{"compound": "monoclinic W₂Mo₂Te₅SSe₂", "space_group": "Cm", "method": "SCAN", "calculated minimum direct band gap [eV]": 1.016}
{"compound": "monoclinic intermetallic CoNiCuSn", "space_group": "P2₁/m", "system": "-0.75% uniaxial strain along [001]", "method": "vdW-DF-cx", "density of states within about 0.2 eV of the Fermi energy [states/eV per atom]": 1.002, "spin polarisation of the electronic states near the Fermi level [%]": -48.11, "maximum spin magnetic moment on a single atom [Bohr magnetons]": 1.146}
{"compound": "hexagonal MoTaS₃Se", "space_group": "P6̄m2", "system": "on the lattice of MoReS3Se", "method": "SCAN", "net spin moment [μB per atom]": 0.1}
{"compound": "Fe3CoB4", "space_group": "Imm2", "system": "+1% uniaxial strain along [100]", "method": "SCAN", "density of states within about 0.2 eV of the Fermi energy [states/eV per atom]": 0.379, "spin polarisation of the electronic states near the Fermi level [%]": -42.24, "maximum spin magnetic moment on a single atom [Bohr magnetons]": 2.012, "energy relative to the unstrained structure [meV per atom]": 0.937, "uniaxial stress (tension positive) [GPa]": 3.647}
{"compound": "orthorhombic strontium iridium oxide Sr₃Ir₂O₇", "space_group": "Ccce", "system": "-1% uniaxial strain along [100]", "method": "PBEsol", "mean atomic volume [Å³/atom]": 13}
{"compound": "hexagonal scandium(III) nitride (ScN)", "space_group": "P6₃/mmc", "system": "+3.38% shear strain between [0001] and [1-100]", "measured": "unstrained ScN (rock-salt, Fm-3m): smallest direct gap 2.1 eV", "method": "PBE", "calculated minimum direct band gap [eV]": 1.093}
{"compound": "fluorite-type nickel disilicide", "system": "-1.5% biaxial strain in the (111) plane", "measured": "unstrained NiSi2 (Fm-3m): volume 13.17 Å³/atom (diffraction)", "method": "CHGNet 0.3.0 (machine-learned potential)", "mean atomic volume [Å³/atom]": 13}
{"compound": "tetragonal sodium lanthanum titanate (NaLaTi₂O₆)", "space_group": "P4/mmm", "system": "+1.2% uniaxial strain along [010]", "method": "PBEsol", "energy relative to the unstrained structure [meV per atom]": 1.216, "uniaxial stress (tension positive) [GPa]": 3.030}
{"compound": "rhombohedral YScB₂O₆", "space_group": "R3̄", "system": "+1% biaxial strain in the (0001) plane", "method": "r²SCAN", "hole conductivity effective mass (directional harmonic mean) [m_e]": 1.714, "energy relative to the unstrained structure [meV per atom]": 1.726, "avg. in-plane stress (+ = tension) [GPa]": 2.995}
{"compound": "ScAuNAs", "space_group": "R3m", "system": "at 3 GPa", "method": "PBEsol", "mean atomic volume [Å³/atom]": 18}
{"compound": "LaScB2O6", "space_group": "R-3", "method": "SCAN", "calculated band-gap energy [eV]": 5.3}
{"compound": "PbGe3SSe3", "space_group": "R3m", "method": "PBEsol", "average electron effective mass [m_e]": 0.44}
{"compound": "trigonal Zn₃SeTe₂", "space_group": "P3m1", "method": "PBE+D3(BJ)", "remark": "without LO-TO splitting", "ω_max(Γ) [cm⁻¹]": 219}
{"compound": "L12 LuAl₃", "space_group": "Pm3̄m", "system": "-1% biaxial strain in the (001) plane", "method": "PBE", "density of states within about 0.2 eV of the Fermi energy [states/eV per atom]": 0.344, "energy relative to the unstrained structure [meV per atom]": 2.297, "avg. in-plane stress (+ = tension) [GPa]": -1.846}
{"compound": "orthorhombic intermetallic MnCoNi₂", "space_group": "Pmmm", "method": "r²SCAN", "net spin moment [μB per atom]": 0.0}
{"compound": "trigonal Al₃P₂As", "space_group": "P3m1", "system": "+2.25% biaxial strain in the (10-10) plane", "method": "PET-MAD-S 1.6 (machine-learned potential)", "remark": "without LO-TO splitting", "ω_max(Γ) [cm⁻¹]": 421}
{"compound": "monoclinic gold vanadium oxide AuVO₄", "space_group": "C2/c", "method": "PBE+U", "unit-cell edge length a [angstrom]": 9.038, "lattice constant b [angstrom]": 5.136, "c [angstrom]": 9.119, "β angle of the conventional unit cell [degrees]": 90.40}
{"compound": "orthorhombic lead monoselenide (PbSe)", "space_group": "Cmcm", "system": "+2.4% uniaxial strain along [100]", "method": "r2SCAN+rVV10", "lowest zone-center optical phonon frequency (negative if imaginary) [cm⁻¹]": 22.23}
{"compound": "Sc3BSn", "space_group": "Pm-3m", "method": "PBEsol", "arithmetic mean of the Voigt and Reuss shear moduli [GPa]": 73.65, "E_VRH [GPa]": 173.3, "c11 [GPa]": 209.8, "c12 [GPa]": 28.92, "c44 [GPa]": 64.17, "polycrystalline Poisson's ratio ν (Hill average)": 0.176}
{"compound": "hexagonal aluminium nitride (AlN)", "space_group": "P6₃/mmc", "measured": "AlN (F-43m): smallest direct gap 5.93 eV (film, spectroscopic ellipsometry)", "method": "LDA", "calculated minimum direct band gap [eV]": 2.666}
{"compound": "RbCa4AsO3", "space_group": "P-6m2", "method": "PBE", "mean atomic volume [Å³/atom]": 25}
{"compound": "rhombohedral CdMnAsCl", "space_group": "R3m", "system": "+2% biaxial strain in the (10-10) plane", "method": "PBE", "remark": "not the ground state", "mean atomic volume [Å³/atom]": 28}
{"compound": "monoclinic GeSiN₂O", "space_group": "Cm", "system": "+3% uniaxial strain along [010]", "method": "GLLB-SC", "calculated band-gap energy [eV]": 5.3}
{"compound": "monoclinic ruthenium nickel silicide RuNiSi₂", "space_group": "P2₁", "system": "+1.6% biaxial strain in the (100) plane", "method": "PBE", "energy relative to the unstrained structure [meV per atom]": 6.420, "avg. in-plane stress (+ = tension) [GPa]": 5.109}
{"compound": "trigonal tantalum hafnium carbide Ta₅HfC₆", "space_group": "P3̄m1", "method": "PBE", "density ρ [g/cm^3]": 13.99, "nearest-neighbor distance averaged over all atoms [angstrom]": 2.245, "unit-cell edge length a [angstrom]": 3.185, "c [angstrom]": 15.60, "average Hf-site bond length (6 nearest neighbors) [angstrom]": 2.300}
{"compound": "tetragonal lanthanum palladium germanide LaPd₂Ge₂", "space_group": "I4/mmm", "system": "-1.5% uniaxial strain along [001]", "method": "SevenNet-l3i5 (machine-learned potential)", "energy relative to the unstrained structure [meV per atom]": 0.730, "uniaxial stress (tension positive) [GPa]": -0.773}
{"compound": "trigonal zinc mercury sulfide Zn₅HgS₆", "space_group": "P3m1", "method": "LDA", "hole conductivity effective mass (directional harmonic mean) [m_e]": 0.488}
{"compound": "LaB12Si", "space_group": "P4/mmm", "method": "LDA", "remark": "doubtful: it includes the strain energy of another functional's geometry", "formation energy [eV per atom]": 0.0}
{"compound": "rhombohedral hafnium zirconium niobium nitride HfZr₂Nb₂N₅", "space_group": "R3m", "system": "+0.5% uniaxial strain along [0001]", "method": "PBE", "density of states within about 0.2 eV of the Fermi energy [states/eV per atom]": 0.361, "energy relative to the unstrained structure [meV per atom]": 0.226, "uniaxial stress (tension positive) [GPa]": 1.439}
{"compound": "rhombohedral intermetallic CdAl₄", "space_group": "R3̄m", "system": "+2% uniaxial strain along [11-20]", "method": "PBE", "remark": "doubtful", "density of states within about 0.2 eV of the Fermi energy [states/eV per atom]": 0.419}
{"compound": "orthorhombic strontium difluoride", "system": "+1.2% shear strain between [001] and [010]", "method": "revPBE+D3(BJ)", "energy relative to the unstrained structure [meV per atom]": 0.067, "shearing stress [GPa]": 0.099}
{"compound": "orthorhombic BST 50/50 (BaSrTi₂O₆)", "space_group": "Amm2", "system": "+1.5% uniaxial strain along [001], other dimensions held", "method": "LDA", "average electron effective mass [m_e]": 0.62}